{"formula": "Mn(SeO3)2", "sg": "P21/c", "case": "(001) surface, ending in half a plane of Mn over O, from the bulk band edges", "xc": "r2SCAN+U", "ionization potential [eV]": 8.24}
{"formula": "Mg5TeSe4", "sg": "I-4m2", "case": "(001) surface, ending in half a plane of Te over Mg, from the bulk band edges", "xc": "hybrid DFT (HSE06)", "ionization potential [eV]": 7.48}
{"formula": "GeV₂O₄F₂", "sg": "Pnma", "case": "(110) face, top layer O, then V, from the bulk band edges", "xc": "hybrid DFT (HSE06)", "ionization potential [eV]": 6.37}
{"formula": "NH4Zn4(NH3)(PO4)3", "sg": "P-1", "case": "(01-1) surface, ending in H (out of H2O) over O, HO (out of H2O) and N, from the bulk band edges", "xc": "DFT (r2SCAN)", "ionization potential [eV]": 6.80}
{"formula": "Cu2InAlS4", "sg": "I-42m", "case": "(102) surface, ending in S over Cu2InAlS2, from the bulk band edges", "xc": "hybrid DFT (HSE06)", "ionization potential [eV]": 6.05}
{"formula": "Sn₂S₃", "sg": "P2₁/m", "case": "(100) face, top layer S, then SnS, from the bulk band edges", "experiment": "Sn2S3 (Pnma): ionisation energy = 4.66 eV (single crystal, XPS valence band edge and secondary electron cutoff)", "xc": "r2SCAN+rVV10", "ionization potential [eV]": 5.28}
{"formula": "ordered Ge₀.₇₅Si₀.₂₅", "sg": "P4̄m2", "case": "(001) face, top layer Ge, then Si, from the bulk band edges", "xc": "DFT (r2SCAN)", "ionization potential [eV]": 4.76}
{"formula": "keatite (SiO₂)", "sg": "P4₃2₁2", "case": "(101) face, top layer SiO, then O, from the bulk band edges", "experiment": "SiO2 (amorphous): ionisation energy = 9.4 eV", "xc": "DFT (r2SCAN)", "ionization potential [eV]": 8.75}
{"formula": "Bi₆MgNb₃O₁₈", "sg": "P1", "case": "(100) face, top layer O, then O, Bi and MgO₂, from the bulk band edges", "xc": "hybrid DFT (HSE06)", "ionization potential [eV]": 6.83}
{"formula": "TiO₂-II", "sg": "Pbcn", "case": "(001) face, top layer O, then Ti, from the bulk band edges", "experiment": "TiO2 (P42/mnm): ionisation energy = 7.36 eV (single crystal, (001) face, photoelectron spectroscopy)", "xc": "DFT (r2SCAN)", "ionization potential [eV]": 7.44}
{"formula": "La₃InO₆", "sg": "Cmc2₁", "case": "(010) face, top layer 2 O, then O and 3 La, from the bulk band edges", "xc": "DFT (r2SCAN)", "ionization potential [eV]": 6.14}
{"formula": "TiNb₃O₆", "sg": "R3̄", "case": "(101̄1) face, top layer O, then O and Nb, from the bulk band edges", "xc": "r2SCAN+U", "ionization potential [eV]": 4.63}
{"formula": "BiSiTe₃", "sg": "R3̄", "case": "(0001) face, top layer 3 Te, then Si, from the bulk band edges", "xc": "hybrid DFT (HSE06)", "ionization potential [eV]": 5.17}
{"formula": "Al2MoO6", "sg": "P42/mnm", "case": "(110) surface, ending in O (out of 3 O) over 2 O (out of 3 O) and Al4Mo2O6, from the bulk band edges", "xc": "DFT (r2SCAN)", "ionization potential [eV]": 7.70}
{"formula": "AgCuIn2Te4", "sg": "I-4", "case": "(101) surface, ending in Te over In, Te and In, from the bulk band edges", "xc": "r2SCAN+rVV10", "ionization potential [eV]": 5.02}
{"formula": "C₁₆H₁₀AgClN₂O₄", "sg": "Pc", "case": "(010) face, top layer O, then 2 H (out of C₂H₂N₂), 2 C (out of C₂H), ClO (out of C₂H₂ClO), C₂H₂O₂, C₂H₂ (out of C₂H₂ClO), H (out of C₂H), H, AgC₂, 2 C, C₂N₂ (out of C₂H₂N₂) and CH₂, from the bulk band edges", "xc": "hybrid DFT (HSE06)", "ionization potential [eV]": 7.68}
{"formula": "Ag₃InGa₂Se₆", "sg": "I4̄", "case": "(103) face, top layer 3 Ag, then Se, from the bulk band edges", "xc": "r2SCAN+rVV10", "ionization potential [eV]": 5.49}
{"formula": "Ag2TeSeS2", "sg": "Cc", "case": "(010) surface, ending in S over Ag, from the bulk band edges", "xc": "hybrid DFT (HSE06)", "ionization potential [eV]": 6.02}
{"formula": "CoP₂", "sg": "P2₁/c", "case": "(100) face, top layer P, then Co, from the bulk band edges", "xc": "DFT (r2SCAN)", "ionization potential [eV]": 5.20}
{"formula": "C₈H₁₄N₂O₉Sr", "sg": "C2/c", "case": "(100) face, top layer half a plane of SrO, then H, from the bulk band edges", "xc": "r2SCAN+rVV10", "ionization potential [eV]": 5.21}
{"formula": "Mg2CdZnSe4", "sg": "I-42m", "case": "(110) surface, ending in Se over 2 Mg, from the bulk band edges", "xc": "hybrid DFT (HSE06)", "ionization potential [eV]": 6.44}
{"formula": "Cu₂In₂SeS₃", "sg": "C2", "case": "(001) face, top layer Cu, then S, from the bulk band edges", "xc": "hybrid DFT (HSE06)", "ionization potential [eV]": 5.85}
{"formula": "Sr2Cu2ZrS5", "sg": "C2/m", "case": "(010) surface, ending in Sr2Cu2ZrS5 over Sr2Cu2ZrS5, from the bulk band edges", "xc": "hybrid DFT (HSE06)", "ionization potential [eV]": 4.67}
{"formula": "Cs₃SbS₄·H₂O", "sg": "P2₁/c", "case": "(001) face, top layer Cs, then S, from the bulk band edges", "xc": "hybrid DFT (HSE06)", "ionization potential [eV]": 5.06}